Calculated properties

| crystal | space group | case | observed | functional | remark | result |
|---|---|---|---|---|---|---|
| MoWSi2C4 | P3m1, trigonal | under biaxial strain of -0.5% in the (0001) plane | - | PBEsol | - | unit cell dimension a 3.076 angstrom; length of lattice vector c 11.05 angstrom; crystallographic density D_x 7.043 g cm⁻³; ⟨d_NN⟩ 1.915 angstrom; minimum distance from W to its nearest neighbors 2.006 angstrom; longest W bond length in the first coordination shell 2.098 angstrom |
| Nb3SrC6 | R3m, rhombohedral | - | - | PBE | - | formation enthalpy 0.09 eV per atom |
| magnesium metasilicate ilmenite | - | under biaxial strain of +1.5% in the (0001) plane | - | r2SCAN | - | strain energy 6.609 meV per atom; direction-averaged in-plane stress σ_ip (positive for tension) 8.392 GPa |
| NbTaLi2O6 | R3, rhombohedral | - | - | RPBE | doubtful | conduction-band effective mass 1.24 m_e |
| SnZnPSb | I212121, orthorhombic | - | - | PBEsol | - | frequency of the lowest Γ-point optical mode (negative values denote imaginary frequencies) 55.63 cm⁻¹ |
| InGaSnO5 | P2/m | -4.5% biaxial strain in the (001) plane | - | PET-MAD-S 1.6 (machine-learned potential) | - | V/N 12.2 Å³/atom |
| simple cubic tin | - | optimized from Pm-3m input geometry | - | PBEsol | - | density of states N(E) averaged over approximately E_F ± 0.4 eV 0.566 states/eV per atom |
| Cd2HgSTe2 | Imm2 | -1.6% uniaxial strain along [001] | - | r2SCAN | - | longest Te bond length in the first coordination shell 2.820 angstrom; avg. transverse strain ε_T 0.649 % |
| Hg2CuP | Cmcm | - | - | PBE | - | computed E_g 0.00 eV |
| FeGeSi | Ima2, orthorhombic | ↑↓↑↓ spin stacking of (001) planes | - | PBEsol | - | V/N 12.9 Å³/atom |
| SnPdTh | F-43m, cubic | - | SnPdTh (P63mc): Debye temperature 200 K (calorimetric, T^3 term of the relaxation heat capacity below 10 K) | AM05 | - | VRH Poisson's ratio 0.317; speed of sound (longitudinal, polycrystalline) 4.091 km s⁻¹; speed of sound (shear waves, polycrystal) 2.118 km s⁻¹; Θ_D (elastic) 240.8 K |
| Al2GaInP4 | R3m, rhombohedral | - | - | GFN1-xTB (tight binding) | - | frequency of the lowest Γ-point optical mode (negative values denote imaginary frequencies) 42.94 cm⁻¹ |
| TiCo | Pm-3m, cubic | - | - | revTPSS | - | V/N 12.9 Å³/atom |
| beta-Si3N4 | P63/m | -1.5% biaxial strain in the (0001) plane | - | PBE | - | hole effective mass m_h* harmonically averaged over directions 0.992 m_e; strain energy 8.373 meV per atom; direction-averaged in-plane stress σ_ip (positive for tension) -8.382 GPa |
| TiGeO4 | P-421m, tetragonal | under biaxial strain of -2.25% in the (001) plane | - | PBE | - | strain energy 11.61 meV per atom; direction-averaged in-plane stress σ_ip (positive for tension) -7.994 GPa |
| La2CdS4 | I-42d | - | - | revPBE+D3(BJ) | doubtful: it includes the strain energy of another functional's geometry | formation enthalpy -2.03 eV per atom |
| HFeO2 | P-1 | at 6 GPa | - | r2SCANh | - | magnetic moment 0.00 μB per atom |
| In2Sc2LuYN6 | C2, monoclinic | at 2 GPa | - | PBE | - | unit cell dimension a 5.747 angstrom; lattice parameter b 9.845 angstrom; length of lattice vector c 5.746 angstrom; crystallographic density D_x 7.234 g cm⁻³; ⟨d_NN⟩ 2.290 angstrom; mean distance between the lutetium site and the 4 closest atoms 2.321 angstrom |
| double perovskite cesium sodium indium chloride | - | under biaxial strain of -1.6% in the (001) plane | unstrained Cs2NaInCl6 (Fm-3m): optical gap 4.9 eV (powder, UV-vis absorption) | HSE06@PBE | - | computed direct band gap 4.588 eV |
| PtWS2Se2 | P2/m, monoclinic | - | - | r2SCAN | - | computed E_g 0.00 eV |
| GaNaI4 | - | two-dimensional crystal | - | RPBE | - | electron affinity χ 5.05 eV |
| VZrO4 | Pmc21, orthorhombic | - | - | PBEsol | - | V/N 17.4 Å³/atom |
| Sn8HgAu | C222, orthorhombic | -1.6% [100] uniaxial strain | - | PBE | doubtful | density of states N(E) averaged over approximately E_F ± 0.2 eV 0.365 states/eV per atom |
| ordered Si0.125Ge0.875 | Cm, monoclinic | at 1 GPa | - | r2SCAN | - | computed direct band gap 0.230 eV |